Simulation summary

We ran r2SCAN on CsScSSe (No. 160) and found that its elastic Debye temperature θD is 279.9 K.
We ran SevenNet-l3i5 (machine-learned potential) on Nb5CuAl4 (No. 123) and found that its bulk modulus K is 154 GPa.
When Fe5Co4Pd (P4/mmm) is calculated with MACE-MPA-0 (machine-learned potential) (remark: without LO-TO splitting), the highest optical phonon frequency at Γ is 256 cm-1.
When NaRuFeP2 (No. 119) is calculated with LDA, the density of states within about 0.2 eV of the Fermi energy is 0.605 states/eV per atom.
We ran LDA on TiWInC (P63mc) and found that its E_form is -0.44 eV/atom.
When AgMnAuAsTe4 (No. 82) is calculated with BEEF-vdW, the density of states within about 0.2 eV of the Fermi energy is 0.304 states/eV per atom, the degree of spin polarisation around EF is 72.22 % and the largest local spin magnetic moment μ_spin is 3.988 Bohr magnetons.
We ran SCAN on Sc5NiAg4 (No. 123) and found that its density of states within about 0.2 eV of the Fermi energy is 0.704 states/eV per atom.
When La4SnPTe2 (No. 10) is calculated with LDA, the density of states within about 0.2 eV of the Fermi energy is 0.385 states/eV per atom.
When FeCo4Zn5 (No. 123) is calculated with r2SCAN, the volume per atom is 12.2 Å³ per atom.
When Hf2V3Mo2 (No. 166) is calculated with PBEsol, the second-order elastic constant C33 is 201.3 GPa, the second-order elastic constant C44 is 49.40 GPa, the isotropic Poisson ratio (VRH) is 0.392, the longitudinal acoustic velocity (polycrystalline average) is 4.707 km s⁻¹, the shear sound speed (polycrystalline) is 1.987 km s⁻¹ and the elastic Debye temperature θD is 267.2 K.
When VFe2Al (No. 225) is calculated with AM05, the density of states within about 0.2 eV of the Fermi energy is 0.117 states/eV per atom.
We ran r2SCAN on Mo4CrW5Co2 (No. 12) (at the lattice parameters of Mo4Mn5CrCo2) and found that its bulk modulus K is 604 GPa.
When Zr5SSe5Te4 (No. 156) is calculated with r2SCAN+D3(BJ), the E_form is -1.39 eV/atom.
When Pd5SnP (No. 123) is calculated with PBEsol, the bulk modulus K is 184 GPa.
When YbNi2As2 (I4/mmm) (+1% biaxial strain in the (100) plane) is calculated with MS-B86bl, the volume per atom is 16.1 Å³ per atom.
We ran rVV10 on C20H10N4O2 (No. 2) (at 3 gigapascals) and found that its volume per atom is 8.8 Å³ per atom. Experimentally, C20H10N4O2 (P-1) at ambient pressure has a volume of 10.30 Å³/atom (296 K, diffraction).
We ran PBEsol+D3(BJ) on LaCuAuGa2 (No. 119) and found that its density of states within about 0.2 eV of the Fermi energy is 0.577 states/eV per atom.
When Pb5Mg2Se2Te5 (No. 160) (under biaxial strain of +1.5% in the (0001) plane) is calculated with HSE06, the volume per atom is 31.0 Å³ per atom.
We ran r2SCAN on TaWN2 (No. 44) and found that its bulk modulus K is 380 GPa.
We ran evGW@r2SCAN on In5Ga3Se7S (P3m1) (+2.4% biaxial strain in the (0001) plane) and found that its computed E_gap is 1.22 eV.
We ran HSE06+D3 on C11H13ClN2O (P-1) (+0.5% uniaxial strain along [100]) (remark: doubtful) and found that its CBM effective mass is 4.85 m_e.
When a sheet of Sn2S3Se is calculated with HSEsol, the electron affinity χ is 5.09 eV.
We ran BEEF-vdW on Pd5TlSb (No. 123) and found that its E_form is -0.32 eV/atom.
When Cr4Co2CAs (No. 164) is calculated with r2SCAN, the E_form is 0.44 eV/atom.
We ran optB88-vdW on Sc2STe2 (No. 166) and found that its computed E_gap is 0.00 eV.
We ran r2SCAN on Ti3MoSi4 (Pmmm) (+1.5% biaxial strain in the (001) plane) and found that its density of states within about 0.2 eV of the Fermi energy is 0.544 states/eV per atom, its strain energy is 3.032 meV/atom and its mean biaxial stress (tension positive) is 2.596 GPa.
When Sc3O (No. 182) (under biaxial strain of +1.5% in the (0001) plane) is calculated with PET-OMAD-S (machine-learned potential), the strain energy is 4.148 meV/atom and the mean biaxial stress (tension positive) is 2.544 GPa.
When NbPt5Cu2 (No. 139) is calculated with LAK (remark: doubtful: the average over energy may be far from the value at the Fermi level itself, and can even change the other way), the density of states within about 0.2 eV of the Fermi energy is 0.414 states/eV per atom.
We ran r2SCAN on LiScSeTe (No. 160) (remark: doubtful) and found that its mh* (harmonic average over directions) is 0.931 m_e.
When BaTa4C6 (No. 123) (at the lattice parameters of BaTa4O6) is calculated with SevenNet-0 (machine-learned potential), the second-order elastic constant C44 is 19.57 GPa and the isotropic Poisson ratio (VRH) is 0.397.
We ran r2SCAN on HfTiCoIn (No. 99) (under uniaxial strain of -1% in the [110] direction) and found that its density of states within about 0.2 eV of the Fermi energy is 0.796 states/eV per atom, its ⟨vF⟩ is 2.657 10⁵ m/s, its degree of spin polarisation around EF is 5.02 % and its largest local spin magnetic moment μ_spin is 1.230 Bohr magnetons.
When Ge2H8N2 (No. 14) (at 2 gigapascals) is calculated with LDA, the mh* (harmonic average over directions) is 1.245 m_e.